DFT-PBEsol gives CuAlO2 [P63/mmc] (on the lattice of CuGaO2) (remark: without LO-TO splitting) a highest phonon wavenumber at q = 0 (without LO–TO splitting) of 756 cm^-1. In experiments on unstrained CuAlO2 (delafossite, R-3m), the highest zone-centre phonon is 767 cm⁻¹ (powder, Raman spectroscopy).
WC predicts that cubic Pt [Fm-3m, no. 225] has an electronic density of states near the Fermi level (within about 0.2 eV) of 1.833 states/eV per atom, a Fermi-surface average of vF of 4.217 10⁵ m/s, a GH of 66.74 GPa, an E_VRH of 185.3 GPa, a single-crystal elastic constant C11 of 343.1 GPa and a single-crystal elastic constant C12 of 244.3 GPa. When it is measured, the shear modulus is 62.2 GPa, the Young's modulus is 168 GPa (fcc), the C11 is 346 GPa (single crystal) and the C12 is 250.7 GPa (fcc, 298 K).
DFT (LDA) predicts that trigonal NbVS3Te [P3m1, no. 156] has an electronic density of states near the Fermi level (within about 0.2 eV) of 0.860 states/eV per atom, an electron spin polarization in an energy window around EF of 0.58 % and a largest atomic spin magnetic moment of 0.198 μ_B.
MEAM (force field) predicts that B2 CoFe (biaxially strained by +1% in the (001) plane) has a V/N of 11.7 Å³/atom. As measured, unstrained CoFe (Pm-3m) has a volume of 11.66 Å³/atom (diffraction).
GFN1-xTB (tight binding) predicts that monoclinic GeSi2 [C2/c, no. 15] has a V/N of 22.8 Å³/atom.
LAK gives rhombohedral In3Ga3AlSb7 [R3m, no. 160] (uniaxial [0001] strain of -2%) a strain energy per atom of 3.687 meV atom⁻¹ and a uniaxial stress (+ tensile, − compressive) of -1.766 GPa.
DFT-PBEsol gives tetragonal Ba2YNbO6 [P4/mmm, no. 123] a density of 6.135 g/cm³, a mean NN distance of 2.207 Å, a unit cell dimension a of 5.949 Å, a length of lattice vector c of 4.226 Å and an avg. NN distance at the Nb site (6 neighbors) of 2.009 Å. Experiment gives Ba2YNbO6 (Fm-3m) a density of 6.11 g/cm³.
DFT-PBE predicts that Mn6Sn4C [P63/mmc] has a largest atomic spin magnetic moment of 2.100 μ_B.
DFT (r2SCAN) predicts that NaTiAs [P4/nmm] has a single-crystal elastic constant C33 of 72.46 GPa, a single-crystal elastic constant C44 of 20.66 GPa, a Poisson's ratio (Hill) of 0.288, a speed of sound (longitudinal, polycrystalline) of 4.601 km s⁻¹, a S-wave velocity of the polycrystalline material of 2.511 km s⁻¹ and a θD from the mean sound velocity of 302.3 K.
hybrid DFT (HSE06) gives vacancy-ordered double perovskite Cs2SnI6 a theoretical minimum direct band gap of 0.741 eV.
DFT-PBEsol gives rocksalt ZnTe a density of 7.082 g/cm³, a mean NN distance of 2.828 Å, a unit cell dimension a of 5.656 Å and an avg. NN distance at the Zn site (6 neighbors) of 2.828 Å. In experiments on ZnTe (zincblende, F-43m), the density is 5.72 g/cm³ (300 K).
r2SCAN+D4 predicts that orthorhombic AgNO2 [Imm2, no. 44] (uniaxial [100] strain of +1.2%) has a hole eff. mass (directional harmonic avg.) of 1.650 m₀, a strain energy per atom of -0.023 meV atom⁻¹ and a uniaxial stress (+ tensile, − compressive) of 0.228 GPa.